First-principles data

| Crystal | Space group | Case | Theory | Volume [Å³ per atom] | experiment |
|---|---|---|---|---|---|
| Ba2Sn3PbO6 | P1 | - | DFT-r2SCAN | 21 | - |
| Al4GaN5 | Immm | -2.4% (001) biaxial strain | PET-OMAD-S+D3(BJ) (machine-learned potential) | 8 | - |
| TiMoGe2Si2 | Amm2 | +2% [001] uniaxial strain | DFT (LDA) | 14 | - |
| In4N2PSb | P3m1 | - | DFT-HSE06 | 22 | - |
| Cu2ZnZrSe4 | I-42m | - | DFT-PBEsol | 22 | - |
| HfPdCuGa | F-43m | - | vdW-DF2 | 17 | - |
| V4N | Cmmm | - | r2SCAN+rVV10 | 12 | - |
| Sr4Ag3AuP2Sb2 | Imm2 | - | DFT-PBEsol | 25 | - |
| Hf2CO | P4/mmm | - | MACE-MPA-0 (machine-learned potential) | 12 | - |
| rutile iridium oxide | - | +2% [100] uniaxial strain | mBEEF | 11 | unstrained IrO2 (P42/mnm): volume = 10.68 Å³/atom (diffraction) |
| ClI | P2_1/c | - | HSE06+D3 | 45 | - |
| ZrPtPdIn | F-43m | - | rMS-RPBEl | 18 | - |
| wurtzite-kesterite Ag2ZnSiS4 | - | +3% (010) biaxial strain | MACE-MPA-0 (machine-learned potential) | 22 | - |
| GeSi2N4 | Fd-3m | at 5 GPa | DFT-r2SCAN | 9 | - |
| SrTaIr | P4/nmm | - | DFT-r2SCAN | 26 | - |
| Al2InP3 | P6_322 | -2.4% (10-10) biaxial strain | DFT-HSE06 | 17 | - |